Within PBEsol, orthorhombic palladium monogermanide (Pmma) is found to have a V/N of 17.8 A^3/atom. As measured, PdGe (Pnma) has a volume of 15.75 Å³/atom (diffraction).
hexagonal zinc selenide (-1.5% (0001) biaxial strain) was studied in Stillinger-Weber (force field), where its V/N equals 22.4 A^3/atom. Experimentally, unstrained ZnSe (P63mc) has a volume of 22.39 Å³/atom (diffraction).
rhombohedral CaZrBi2 (R-3m) was studied in MACE-MPA-0 (machine-learned potential), where its V/N equals 30.2 A^3/atom.
monoclinic Pb2ZrGeN4 (Cm) (under 5 GPa pressure) was studied in PBEsol, where its V/N equals 15.4 A^3/atom.
monoclinic KFeSSe (Cc) (+2.4% (001) biaxial strain) was studied in PBEsol (remark: not the ground state), where its V/N equals 25.0 A^3/atom.
Within PET-MAD-S 1.6 (machine-learned potential), orthorhombic ZrSi4C5 (Imm2) is found to have a V/N of 11.4 A^3/atom.
CuAu-ordered Ga0.5In0.5P (P-4m2) was studied in optB88-vdW, where its V/N equals 23.9 A^3/atom.
trigonal Pd5NiTe6 (P-3m1) (under uniaxial strain of -0.75% in the [0001] direction) was studied in PBE, where its V/N equals 21.4 A^3/atom.
Within vdW-DF-cx, orthorhombic NaLaPb2O6 (Amm2) is found to have a V/N of 15.5 A^3/atom.
Within GFN1-xTB (tight binding), RuO2 (Fm-3m) is found to have a V/N of 10.0 A^3/atom. In experiments on RuO2 (P42/mnm), the volume is 10.46 Å³/atom (diffraction).
Within PET-OMat-S (machine-learned potential), trigonal Cd3SSeTe (P3m1) is found to have a V/N of 30.6 A^3/atom.
tetragonal Al2NP (P-4m2) (Pm chemical order, 67% hetero-pairs) was studied in PBEsol, where its V/N equals 14.7 A^3/atom.
Within r2SCAN, trigonal Al3NPAs (P3m1) (+2% (0001) biaxial strain) is found to have a V/N of 18.1 A^3/atom.
tetragonal BaAl4 (I4/mmm) (+1.5% (001) biaxial strain) was studied in PET-MAD-S 1.6 (machine-learned potential), where its V/N equals 24.1 A^3/atom.
Within PBEsol, Al2Ga2SbAs3 (Pm) is found to have a V/N of 24.2 A^3/atom.
Within MACE-MPA-0 (machine-learned potential), trigonal HfTaMoC3 (P-3m1) (under 15 GPa pressure) is found to have a V/N of 11.0 A^3/atom.
Within MACE-MPA-0 (machine-learned potential), cubic ordered Ba0.75Sr0.25Te (Pm-3m) is found to have a V/N of 42.9 A^3/atom.
Within SevenNet-l3i5 (machine-learned potential), orthorhombic Pb3ZrSn2O9 (Pmm2) is found to have a V/N of 14.6 A^3/atom.
Within LDA, tetragonal TiV4Si3 (I4/mcm) (+2.4% (001) biaxial strain) is found to have a V/N of 13.1 A^3/atom.
Within PET-OMat-S (machine-learned potential), rhombohedral Co2Pd2Mn (R3m) is found to have a V/N of 13.4 A^3/atom.
Within SevenNet-0 (machine-learned potential), cubic perovskite barium zirconate is found to have a V/N of 15.4 A^3/atom. Experimentally, BaZrO3 (Pm-3m) has a volume of 14.73 Å³/atom (diffraction).
Within PET-MAD-S 1.6 (machine-learned potential), monoclinic ordered Sn0.3125Ge0.0625Si0.625 (P2) (-1% (100) biaxial strain) is found to have a V/N of 24.2 A^3/atom.
Zn3P2O8 (C2/c) was studied in PET-OMat-S (machine-learned potential), where its V/N equals 13.7 A^3/atom. In experiments on it, the volume is 12.80 Å³/atom (diffraction).
monoclinic TiNbGe2Si2 (C2) was studied in PET-OMAD-S (machine-learned potential), where its V/N equals 14.9 A^3/atom.